Crystal, Symmetry, Case, Theory, Remark, Computed band gap [eV], experimental value
α-stannous selenide, -, "sheet, layer count 3", HSE, "doubtful: the step to a band edge, which was taken from another method's bands, may not hold here", 1.20, "SnSe (alpha phase, Pnma): band gap = 1.4 eV (few layers, film, 6 layers, 4.2 K, scanning tunneling spectroscopy)"
ScInN2(11-20) surface, P3m1, t_film = 3.5 Å, GGA-PBEsol, -, 1.57, -
Ta2NbSi6, C222, "(001) surface, 13.2 Å film", r²SCAN, -, 0.00, -
NaSi2N3(110) surface, Cmc21, t_film = 14.3 Å, HSE06@PBE, -, 4.33, -
ZrGe3O8, P2/m, -, WC, -, 1.36, -
stannic sulfide(001) surface, Fd-3m, t_film = 5.2 Å, HSE, -, 2.30, "bulk SnS2 (CdI2 type, berndtite, P-3m1): band gap = 2.2 eV"
cadmium(II) telluride(110) surface, -, t_film = 11.7 Å, GGA-PBE, -, 1.26, "bulk CdTe (zincblende, F-43m): band gap = 1.56 eV (300 K)"
Ti2Ni2GeSi, Pmn21, -, GGA-PBE, -, 0.00, -
Y2OTe2(11-20) surface, P-6m2, t_film = 8.0 Å, HSE06@PBE, -, 1.79, -
silver(I) nitrite, Imm2, -, LDA, -, 1.01, -
CdHgBr4, C2/m, -, PBE+D3(BJ), -, 1.75, -
Al5P3As2, Imm2, "(100) surface, 3.9 Å film", r²SCAN, -, 2.48, -
TaNbCN(100) surface, Imm2, t_film = 4.5 Å, GGA-PBE, -, 0.00, -
LiNbO3-type lithium metatantalate(11-20) surface, -, t_film = 7.8 Å, HSE, -, 4.61, bulk LiTaO3 (R3c): band gap = 4.5 eV (UV absorption edge)
SnSSe, P21/m, "sheet, 1L", HSE03, -, 1.45, "SnSSe (alloy, P-3m1): band gap = 1.59 eV (nanostructure, diffuse reflectance)"
Zn6Se2STe3, P31m, -, r2SCAN+D4, -, 0.85, -